Within LDA, NbAsF (Cmmm) (remark: doubtful: it includes the strain energy of another functional's geometry) is found to have an energy of formation of -1.25 eV per atom.
CsAlSeTe (Fmmm) (uniaxial strain ε = +1.5% along [010]) was studied in PBE0@PBE, where its computed smallest direct gap equals 3.744 eV.
Within rev-vdW-DF2, the zirconium titanium molybdenum sulfide Zr2TiMoS8 (P2/m) is found to have a volume of 20.0 Å³ per atom.
Within PBE, 1T-CrTe2 (P-3m1) is found to have a density of states at the Fermi level of 0.502 states/eV per atom, a mean Fermi velocity of 5.376 10⁵ m/s, a spin polarisation near the Fermi level of 34.50 % and a largest spin moment on one atom of 3.339 μB.
Within PBE+D3(BJ), AlB7As8 (Imm2) (remark: doubtful: the gap is so narrow that the bands may be inverted) is found to have a hole mass (harmonic mean over directions) of 0.368 m_e.
Within PBEsol, FeTaO2Se2 (P2/m) (uniaxial strain ε = -0.75% along [001]) is found to have a density of states within about 0.4 eV of the Fermi level of 0.522 states/eV per atom, a largest spin moment on one atom of 3.075 μB, an energy relative to the unstrained cell of 0.291 meV/atom and a uniaxial stress, positive in tension of -0.730 GPa.
Within r2SCAN, ordered Sn0.125Si0.375Ge0.5 (Amm2) ((001)-plane biaxial strain: +2.4%) is found to have a lattice constant a of 4.115 Å, a lattice constant b of 8.243 Å, a lattice constant c of 11.18 Å, a density of 4.323 g/cm³, a mean distance to the nearest neighbour of 2.449 Å and a shortest distance from Ge to its first shell of neighbours of 2.403 Å.
Within PET-OMAD-S (machine-learned potential), ordered InHf0.5Zr0.5Si (P-3m1) (under 6 GPa pressure) is found to have a volume of 17.9 Å³ per atom.
GeSi5 (P3m1) (under 1 GPa pressure) was studied in PBEsol, where its volume equals 20.3 Å³ per atom.
the strontium ruthenium tantalum oxide Sr2RuTaO6 (P4/mmm) ((001) in-plane biaxial strain of +1.6%, no out-of-plane cell relaxation) was studied in PBEsol, where its density of states within about 0.2 eV of the Fermi level equals 0.308 states/eV per atom, its spin polarisation near the Fermi level equals -24.72 %, its largest spin moment on one atom equals 0.743 μB, its energy relative to the unstrained cell equals 8.951 meV/atom and its mean in-plane stress, positive in tension equals 7.192 GPa.
RuNbO4 (Cmmm) was studied in PBE, where its lattice constant a equals 6.695 Å, its lattice constant b equals 6.733 Å, its lattice constant c equals 3.045 Å, its density equals 6.241 g/cm³, its mean distance to the nearest neighbour equals 2.013 Å and its shortest distance from O to its first shell of neighbours equals 2.006 Å.
Ag2BiPO6 (R3) (uniaxial strain ε = +2.4% along [0001]) was studied in SevenNet-l3i5 (machine-learned potential), where its energy relative to the unstrained cell equals 1.176 meV/atom and its uniaxial stress, positive in tension equals 1.215 GPa.
the magnesium cadmium zinc oxide Mg3CdZn2O6 (P3m1) was studied in MACE-MPA-0 (machine-learned potential), where its volume equals 12.9 Å³ per atom.
KYTi2O6 (P4/mmm) (at 1.5 GPa) was studied in PBE (remark: doubtful), where its hole mass (harmonic mean over directions) equals 1.181 m_e.
Nb6CN2 (P-31c) was studied in LDA (remark: doubtful: it includes the strain energy of another functional's geometry), where its energy relative to the P312 order equals 0.128 meV/atom.
Within PBEsol, BiS2 (C2/m) (+1.6% uniaxial strain along [100], other dimensions held) is found to have a mean distance to the nearest neighbour of 2.452 Å, a shortest distance from S to its first shell of neighbours of 2.059 Å and a longest distance from S to its first shell of neighbours of 2.827 Å.
CuAlF4 (R-3m) was studied in PBE, where its density equals 4.204 g/cm³, its mean distance to the nearest neighbour equals 1.998 Å, its lattice constant a equals 3.620 Å, its lattice constant c equals 17.38 Å and its mean distance from the Al site to its 8 nearest neighbours equals 2.042 Å.
L10 PtZn (P4/mmm) was studied in SevenNet-l3i5 (machine-learned potential), where its lowest optical phonon at the zone centre (negative if imaginary) equals 136.0 cm⁻¹.
ordered GaAs0.8Sb0.2 (R3m) ((10-10)-plane biaxial strain: -3%) was studied in vdW-DF-C09, where its volume equals 23.6 Å³ per atom.
Within PBEsol, a two-dimensional structure of tungsten telluride WTe2 is found to have a hole mass (harmonic mean over directions) of 0.418 m_e and a mean in-plane Young's modulus of the sheet of 94.12 N/m.
Within PBE, ordered Ta0.5Nb0.5N (P321) is found to have a density of states within about 0.4 eV of the Fermi level of 0.117 states/eV per atom.
the bismuth telluride BiTe (R-3m) ((0001) in-plane biaxial strain of +2.25%, no out-of-plane cell relaxation) was studied in GFN1-xTB (tight binding) (remark: doubtful: it relaxed to a cell whose proportions differ from the given one's by over 8%), where its energy relative to the unstrained cell equals 25.44 meV/atom and its mean in-plane stress, positive in tension equals 5.768 GPa.
the Au-Cu-Sn compound AuCuSn2 (P-3m1) ((0001)-plane biaxial strain: +3%) was studied in MACE-MPA-0 (machine-learned potential), where its energy relative to the unstrained cell equals 12.84 meV/atom and its mean in-plane stress, positive in tension equals 3.103 GPa.
Within PBEsol+D3(BJ), CsPbCl2Br (P4/mmm) is found to have a computed band gap of 1.37 eV. In experiments on CsPbCl2Br (alloy, Pnma), the band gap is 2.88 eV.